PET-OMat-S+D3(BJ) (machine-learned potential) run on palladium(IV) oxide (PdO2) (P63mc, no. 186) finished: shear modulus (VRH average) = 41.11 GPa, modulus of elasticity (Hill average) = 103.7 GPa, stiffness matrix element C11 = 286.8 GPa, stiffness matrix element C12 = 82.12 GPa, stiffness matrix element C13 = 26.32 GPa, stiffness matrix element C33 = 48.05 GPa
GGA-PBEsol run on Fr2CdTe2 (Ibam, no. 72) finished: shear modulus (VRH average) = 5.15 GPa, modulus of elasticity (Hill average) = 13.89 GPa, Hill-averaged Poisson ratio = 0.348, polycrystalline longitudinal sound velocity = 1.934 km/s, transverse elastic wave velocity in the polycrystal = 0.934 km/s
PET-OMat-S (machine-learned potential) run on Hf5ZrAuSn (Pmm2, no. 25) finished: shear modulus (VRH average) = 65.54 GPa, modulus of elasticity (Hill average) = 165.8 GPa, maximum zone-centre phonon frequency ω_max of the modelled cell = 230.7 cm-1, energy of mixing ΔE_mix (reference states: Zr6AuSn and Hf6AuSn, both in space group Pm-3) = 1.476 meV per atom, Hill-averaged Poisson ratio = 0.265, polycrystalline longitudinal sound velocity = 4.009 km/s
GGA-PBEsol run on Sc4GeO8 (C2/m, no. 12) finished: shear modulus (VRH average) = 55.79 GPa, modulus of elasticity (Hill average) = 146.7 GPa, Hill-averaged Poisson ratio = 0.315, polycrystalline longitudinal sound velocity = 7.087 km/s, transverse elastic wave velocity in the polycrystal = 3.687 km/s
PET-MAD-S 1.6 (machine-learned potential) run on Ba3Mg2As4 (C2/m, no. 12) finished: shear modulus (VRH average) = 26.87 GPa, modulus of elasticity (Hill average) = 65.93 GPa, Hill-averaged Poisson ratio = 0.227, polycrystalline longitudinal sound velocity = 4.017 km/s, transverse elastic wave velocity in the polycrystal = 2.388 km/s, θD from the mean sound velocity = 254.0 K
rVV10 run on PbB2S3F2 (P31m, no. 157) finished: shear modulus (VRH average) = 23.02 GPa, modulus of elasticity (Hill average) = 57.31 GPa, stiffness matrix element C11 = 110.5 GPa, stiffness matrix element C12 = 23.95 GPa, stiffness matrix element C13 = 14.55 GPa, stiffness matrix element C33 = 44.33 GPa
PET-OMAD-S (machine-learned potential) run on VMoSi4 (C2/m, no. 12) finished: shear modulus (VRH average) = 148.5 GPa, modulus of elasticity (Hill average) = 352.7 GPa, Hill-averaged Poisson ratio = 0.187, polycrystalline longitudinal sound velocity = 8.331 km/s, transverse elastic wave velocity in the polycrystal = 5.167 km/s, θD from the mean sound velocity = 723.2 K
LDA run on AlTlSb2 (I-42d, no. 122) finished: shear modulus (VRH average) = 24.15 GPa, modulus of elasticity (Hill average) = 61.86 GPa, stiffness matrix element C11 = 68.61 GPa, stiffness matrix element C12 = 35.71 GPa, stiffness matrix element C13 = 36.38 GPa, stiffness matrix element C33 = 69.21 GPa
PET-OMAD-S (machine-learned potential) run on ordered Sc0.6Al0.4N (Immm, no. 71) finished: shear modulus (VRH average) = 151.2 GPa, modulus of elasticity (Hill average) = 368.4 GPa, Hill-averaged Poisson ratio = 0.218, polycrystalline longitudinal sound velocity = 9.905 km/s, transverse elastic wave velocity in the polycrystal = 5.949 km/s, θD from the mean sound velocity = 907.6 K
PET-MAD-S 1.6 (machine-learned potential) run on ordered ZnSe0.75Te0.25 (P3m1, no. 156) finished: shear modulus (VRH average) = 27.76 GPa, modulus of elasticity (Hill average) = 71.55 GPa, stiffness matrix element C11 = 94.59 GPa, stiffness matrix element C12 = 40.39 GPa, stiffness matrix element C13 = 31.18 GPa, stiffness matrix element C33 = 114.0 GPa
PET-OMat-S (machine-learned potential) run on WTi3N4 (Cmm2) finished: shear modulus (VRH average) = 218.5 GPa, modulus of elasticity (Hill average) = 525.1 GPa, Hill-averaged Poisson ratio = 0.202, polycrystalline longitudinal sound velocity = 8.492 km/s, transverse elastic wave velocity in the polycrystal = 5.191 km/s, θD from the mean sound velocity = 796.9 K
r²SCAN run on K3BrCl2F6 (C2/m) finished: shear modulus (VRH average) = 4.98 GPa, modulus of elasticity (Hill average) = 13.51 GPa, maximum zone-centre phonon frequency ω_max of the modelled cell = 463.1 cm-1, energy of mixing ΔE_mix (reference states: KClF2 and KBrF2, both in space group C2/m) = 1.305 meV per atom, Hill-averaged Poisson ratio = 0.356, polycrystalline longitudinal sound velocity = 3.026 km/s
PBEsol+D3 run on RbLiTeF6 (P312, no. 149) finished: shear modulus (VRH average) = 8.16 GPa, modulus of elasticity (Hill average) = 22.56 GPa, stiffness matrix element C11 = 45.41 GPa, stiffness matrix element C12 = 32.47 GPa, stiffness matrix element C13 = 24.83 GPa
r²SCAN run on rock-salt potassium bromide (Fm-3m, no. 225) finished: shear modulus (VRH average) = 8.67 GPa, modulus of elasticity (Hill average) = 22.04 GPa, stiffness matrix element C11 = 39.08 GPa, stiffness matrix element C12 = 4.53 GPa, stiffness matrix element C44 = 5.25 GPa, Hill-averaged Poisson ratio = 0.271; vs experiment: shear modulus 7.2 GPa (rocksalt), Young's modulus 27.4 GPa, C11 40.9 GPa (3 K, ultrasonic pulse-echo overlap), C12 5.8 GPa (cubic, single crystal, 298 K), C44 5.05 GPa (single crystal, 293 K, ultrasonic), Poisson's ratio 0.276 (298 K, adiabatic, Hill average of single-crystal elastic constants, ultrasonic)
PET-OMat-S (machine-learned potential) run on VNi2Ga (P4/mmm) finished: shear modulus (VRH average) = 73.74 GPa, modulus of elasticity (Hill average) = 193.8 GPa, stiffness matrix element C11 = 250.1 GPa, stiffness matrix element C12 = 117.2 GPa, stiffness matrix element C13 = 147.2 GPa, stiffness matrix element C33 = 240.9 GPa
GGA-PBEsol run on MgZnO2 (I41/amd) finished: shear modulus (VRH average) = 94.21 GPa, modulus of elasticity (Hill average) = 239.4 GPa, stiffness matrix element C11 = 275.6 GPa, stiffness matrix element C12 = 119.4 GPa, stiffness matrix element C13 = 128.0 GPa
GGA-PBEsol run on KPbTlBr6 (P312, no. 149) finished: shear modulus (VRH average) = 3.65 GPa, modulus of elasticity (Hill average) = 9.91 GPa, stiffness matrix element C11 = 21.95 GPa, stiffness matrix element C12 = 14.87 GPa, stiffness matrix element C13 = 7.96 GPa
PET-OMat-S (machine-learned potential) run on SrPb5Te6 (C2/m, no. 12) finished: shear modulus (VRH average) = 18.49 GPa, modulus of elasticity (Hill average) = 47.65 GPa, Hill-averaged Poisson ratio = 0.289, polycrystalline longitudinal sound velocity = 2.926 km/s, transverse elastic wave velocity in the polycrystal = 1.595 km/s, θD from the mean sound velocity = 160.4 K
PET-OMat-S (machine-learned potential) run on ordered K2S0.5Te0.5 (R-3m, no. 166) finished: shear modulus (VRH average) = 7.55 GPa, modulus of elasticity (Hill average) = 19.43 GPa, stiffness matrix element C11 = 24.01 GPa, stiffness matrix element C12 = 10.33 GPa, stiffness matrix element C13 = 10.72 GPa, stiffness matrix element C33 = 25.07 GPa
PET-OMAD-S (machine-learned potential) run on InBiSe2 (R3m, no. 160) finished: shear modulus (VRH average) = 13.51 GPa, modulus of elasticity (Hill average) = 36.09 GPa, stiffness matrix element C11 = 48.71 GPa, stiffness matrix element C12 = 26.38 GPa, stiffness matrix element C13 = 30.43 GPa, stiffness matrix element C33 = 61.81 GPa
SevenNet-0 (machine-learned potential) run on BaGaInS4 (P4/nbm, no. 125) finished: shear modulus (VRH average) = 13.25 GPa, modulus of elasticity (Hill average) = 34.15 GPa, stiffness matrix element C11 = 40.93 GPa, stiffness matrix element C12 = 16.09 GPa, stiffness matrix element C13 = 14.31 GPa, stiffness matrix element C33 = 80.13 GPa
PET-OMAD-S (machine-learned potential) run on Zr2N (P42/mnm, no. 136) finished: shear modulus (VRH average) = 94.09 GPa, modulus of elasticity (Hill average) = 238.0 GPa, stiffness matrix element C11 = 246.9 GPa, stiffness matrix element C12 = 149.4 GPa, stiffness matrix element C13 = 98.07 GPa, stiffness matrix element C33 = 334.8 GPa
LDA run on SiAsS (P-1) (remark: doubtful: it relaxed to a cell whose proportions differ from the given one's by over 8%) finished: shear modulus (VRH average) = 17.94 GPa, modulus of elasticity (Hill average) = 44.28 GPa, Hill-averaged Poisson ratio = 0.234
SevenNet-l3i5 (machine-learned potential) run on VTi3C2Si2 (Pmm2, no. 25) finished: shear modulus (VRH average) = 55.36 GPa, modulus of elasticity (Hill average) = 149.5 GPa, Hill-averaged Poisson ratio = 0.350, polycrystalline longitudinal sound velocity = 7.359 km/s, transverse elastic wave velocity in the polycrystal = 3.536 km/s, θD from the mean sound velocity = 504.9 K